DFT results

Within LDA, Zr3TiBi2As2 (space group P3m1) is found to have a calculated E_gap of 0.00 eV. ScCuOSe (space group P4/nmm) was studied in LAK, where its calculated E_gap equals 1.65 eV. CaRu2S5O (space group Cm) was studied in HSE12, where its calculated E_gap equals 0.00 eV. Within PBEsol, BaNb2O6 (barium metaniobate) (space group C2/m) is found to have a calculated E_gap of 3.41 eV. In the lab, BaNb2O6 (C2221) shows a band gap of 3.84 eV (powder, diffuse reflectance). Within HSE06, PtAu2Zn3 (space group P4/mmm) is found to have a calculated E_gap of 0.00 eV. SrHfO3 (space group Cmcm) (on the lattice of SrPtO3) was studied in evGW@r2SCAN, where its calculated E_gap equals 5.14 eV. In the lab, unstrained SrHfO3 (cubic perovskite, Pm-3m) shows a band gap of 6.1 eV. MoRu (space group P2_1/m) was studied in HSE06, where its calculated E_gap equals 0.00 eV. Experiment gives Mo0.5Ru0.5 (alloy) a band gap of 0 eV (a metal, no gap). Within SOGGA11-X, GaAl2P3 (space group I-4m2) (+2.4% uniaxial strain along [001]) (remark: doubtful: the pseudopotential, basis or grid may have caused an error) is found to have a calculated E_gap of 4.02 eV. HgI3 (space group C2) was studied in DD-r2SCANH, where its calculated E_gap equals 2.95 eV. InBPAs (space group Pmm2) was studied in HSE06 (remark: doubtful), where its calculated E_gap equals 0.38 eV. Within PBEsol, γ''-NbNi3 (+0.5% uniaxial strain along [110]) is found to have a calculated E_gap of 0.00 eV. Ir3In (space group Pm-3m) was studied in SG4, where its calculated E_gap equals 0.00 eV. Within HSE06, ScGaAlN3 (space group I4mm) is found to have a calculated E_gap of 1.96 eV. C3S2 (tricarbon disulfide) (space group Cmce) (at 2 GPa) was studied in r2SCANh, where its calculated E_gap equals 2.24 eV. Within HSE06, Sr3ZnN2O (space group P4/mmm) (on the lattice of Ba3ZnN2O) is found to have a calculated E_gap of 1.29 eV. Within r2SCANh, CuAgB2S4 (space group I-4) (-1.2% biaxial strain in the (100) plane) is found to have a calculated E_gap of 2.73 eV.